[hybrid DFT (HSE06)] K₂NaTaTe₄ in I-42m, tetragonal: theoretical electronic band gap = 1.7 eV
[hybrid DFT (HSE06)] YbYAl₆(BO₃)₈ in R32, rhombohedral: theoretical electronic band gap = 4.0 eV
[hybrid DFT (HSE06)] Cs₂NaMnI₆ in P-3m1, trigonal: theoretical electronic band gap = 0.0 eV
[hybrid DFT (HSE06)] Th₃VN₆ in Cmc2₁, orthorhombic: theoretical electronic band gap = 0.0 eV
[DFT (r2SCAN)] Sr2Au2Al in C2/c: theoretical electronic band gap = 0.0 eV
[hybrid DFT (HSE06)] C₁₁H₁₂O₅ in P1, triclinic: theoretical electronic band gap = 4.6 eV
[hybrid DFT (HSE06)] CuPuZrS₄ in Imma, orthorhombic: theoretical electronic band gap = 0.3 eV
[DFT (r2SCAN)] Sc₄Hf₃O₁₂ in P1, triclinic: theoretical electronic band gap = 4.8 eV
[DFT (r2SCAN)] K₂Pd₂PaS₄ in C2/m, monoclinic: theoretical electronic band gap = 0.0 eV
[hybrid DFT (HSE06)] Ni₇Rh₂Pd in P-1, triclinic: theoretical electronic band gap = 0.0 eV
[hybrid DFT (HSE06)] Li₂AgPS₄ in Pmn2₁, orthorhombic: theoretical electronic band gap = 3.7 eV
[hybrid DFT (HSE06)] BiCoO3 in Pnma: theoretical electronic band gap = 2.0 eV [observed: BiCoO3 (tetragonal perovskite, P4mm): band gap = 1.7 eV (powder, soft X-ray emission and absorption)]
[r2SCAN+rVV10] HgPaCl₄ in Imma, orthorhombic: theoretical electronic band gap = 0.9 eV
[hybrid DFT (HSE06)] Sr₂C₃ in Fdd2, orthorhombic: theoretical electronic band gap = 1.7 eV
[r2SCAN+U] Bi₂NiAlO₆ in R3, rhombohedral: theoretical electronic band gap = 0.3 eV
[hybrid DFT (HSE06)] BaYAuTe₃ in Pnma, orthorhombic: theoretical electronic band gap = 1.2 eV
[hybrid DFT (HSE06)] C12H6N18ORb2 in C2/c: theoretical electronic band gap = 4.7 eV
[hybrid DFT (HSE06)] C₂H₁₀Cl₂N₂Pt in P4/mnc, tetragonal: theoretical electronic band gap = 1.9 eV
[DFT (r2SCAN)] SrAuF₄ in I4/mcm, tetragonal: theoretical electronic band gap = 1.5 eV
[DFT (r2SCAN)] Cs2RbHoF6 in P21/c (remark: 4f levels left out): theoretical electronic band gap = 7.3 eV
[DFT (r2SCAN)] VFeNi₆ in P4/mmm, tetragonal: theoretical electronic band gap = 0.0 eV
[hybrid DFT (HSE06)] Li₂CuHgF₈ in C2/m, monoclinic: theoretical electronic band gap = 2.2 eV
[DFT (r2SCAN)] SrAu2InGa in I-4m2: theoretical electronic band gap = 0.0 eV
[hybrid DFT (HSE06)] Na2PtBr4 in I4/mmm: theoretical electronic band gap = 2.7 eV